Calculated properties

We ran r2SCAN+D3(BJ) on CuC2N3 in Cmcm (applied [001]–[100] shear of +3.6%) and found that its optical absorption threshold at 10 per micron is 2.785 eV, its reflectance R at λ = 589 nm is 17.54 %, its n at 589 nm is 2.441, its imaginary part of the refractive index at 589 nm is 0.000, its n at 193 nm is 1.603 and its imaginary part of the refractive index at 193 nm is 1.150.

When Ir3Si in I4/mcm ((001) in-plane biaxial strain of +3%) is calculated with r²SCAN, the volume is 14 Å³/atom.

When Ti3HfC2N2 in Pmmm is calculated with r²SCAN, the distance from C to its farthest first-shell neighbor is 2.234 Å.

When MgCd3O4 in Pmmm (+3% biaxial strain in the (001) plane) is calculated with PBEsol (remark: doubtful: two programs disagree under PBEsol), the ΔE vs. the undeformed cell is 14.39 meV per atom.

When Ti2PdNiSi4 in Pm (on the lattice of Hf2PdNiSi4) is calculated with r²SCAN, the mean nearest-neighbour distance is 2.501 Å and the average nearest-neighbor distance at the 12-coordinate Ti site is 2.877 Å.

We ran PBEsol on Fe5Ga7 in I4mm and found that its volume is 15 Å³/atom.

We ran PBEsol on AlC4O2F2 in P-1 and found that its ΔH_f is -0.9 eV per atom.

When AuRbCs4O2Se in P4/mmm is calculated with r²SCAN, the electron band mass is 0.91 m_e.

When InHg2AgSe4 in C2 is calculated with PBEsol, the energy relative to the I-42m ordering is 1.692 meV per atom.

When CuZn2P2O8 in P-1 (-2.4% biaxial strain in the (100) plane) is calculated with HSE06, the lattice parameter a is 4.940 Å, the length of lattice vector b is 5.110 Å, the c lattice constant is 6.370 Å, the theoretical density is 4.506 g/cm^3, the mean nearest-neighbour distance is 1.628 Å and the min. O–1NN distance is 1.511 Å.

We ran MS-PBEl on CuAg2SbSe4 in Pmm2 (remark: doubtful: it includes the strain energy of another functional's geometry) and found that its energy relative to the I-42m ordering is 67.34 meV per atom.

When CoRu2Ta in Pmm2 is calculated with HSE06, the density of electronic states g(E) within roughly 0.2 eV on either side of the Fermi level is 0.697 states/eV per atom.

We ran r2SCAN+SOC on Lu8AsP3Sb4 in I4/mmm and found that its density of electronic states g(E) within roughly 0.4 eV on either side of the Fermi level is 0.100 states/eV per atom.

We ran r²SCAN on AuIn2 in Fm-3m and found that its lattice parameter a is 6.575 Å, its theoretical density is 9.967 g/cm^3, its mean nearest-neighbour distance is 2.847 Å, its min. In–1NN distance is 2.847 Å and its distance from In to its farthest first-shell neighbor is 2.847 Å. In experiments on it, a = 6.515 Å (fluorite type) and the density is 10.3 g/cm³.

We ran HSE06 on Ga3In3N3PAs2 in P1 (under 4.5 GPa) and found that its theoretical band-gap energy is 0.0 eV.

When TaYNiSrO6 in F-43m is calculated with SCAN, the electron band mass is 0.73 m_e.

When a 2D slab of W2S3Te is calculated with r2SCAN+rVV10 (remark: doubtful), the ionization energy is 6.0 eV.

When C7H5P in Pc (on the lattice of C7H5As) is calculated with DD-PBE0, the theoretical lowest direct bandgap is 5.558 eV.

We ran PBEsol on Bi2K2RbHg3 in P3m1 and found that its volume is 35 Å³/atom.

We ran r2SCAN+SOC on IrLa2Ba in R-3m ((0001) in-plane biaxial strain of +0.5%) and found that its volume is 42 Å³/atom.

We ran r²SCAN on In2Cu2Pd3 in R-3m ((0001) in-plane biaxial strain of +0.5%) and found that its volume is 16 Å³/atom.

We ran HSE06 on AlAuSe2 in R3m and found that its density of electronic states g(E) within roughly 0.2 eV on either side of the Fermi level is 0.115 states/eV per atom.

We ran HSE06 on CdMgCa4P2As2 in Cm ((001) in-plane biaxial strain of +0.5%) and found that its volume is 25 Å³/atom.

When CaLaAuSSe2 in Cmcm (at 8 GPa) is calculated with HSE06, the theoretical band-gap energy is 1.9 eV.

When Hg3CdSTe3 in Pmm2 (in the ZnHg3STe3 lattice) is calculated with HSE12s, the theoretical lowest direct bandgap is 0.400 eV.

When Ag6RbCsTe4 in C2/m (under uniaxial strain of -1.6% in the [001] direction) is calculated with HSE06 (remark: doubtful: the result may have an error that comes from the set-up or the analysis), the reciprocal of the direction-averaged inverse hole effective mass is 0.622 m_e.

When NaCoBa2N in P4/mmm is calculated with PBEsol (remark: without LO-TO splitting), the ω_max(Γ) is 724 cm^-1.

We ran r²SCAN on ScSbLa2O6 in R3 and found that its ΔH_f is -3.1 eV per atom.

When anti-rutile Ti2N is calculated with HSE06, the ΔH_f is -1.4 eV per atom. As measured, Ti2N (P42/mnm) has a formation enthalpy of -397.4 kJ/mol, or -1.373 eV/atom (handbook value quoted as experimental).

We ran SevenNet-l3i5 (machine-learned potential) on Hf2InYO7 in Imma and found that its ΔH_f is -3.0 eV per atom.

We ran HSE06 on Zr3Pb2O8 in C2/m ((010) in-plane biaxial strain of +1%) and found that its theoretical band-gap energy is 4.6 eV.

We ran MGGAC on Pu4As3P in Pm-3m and found that its total magnetic moment per atom is 2.5 μ_B/atom.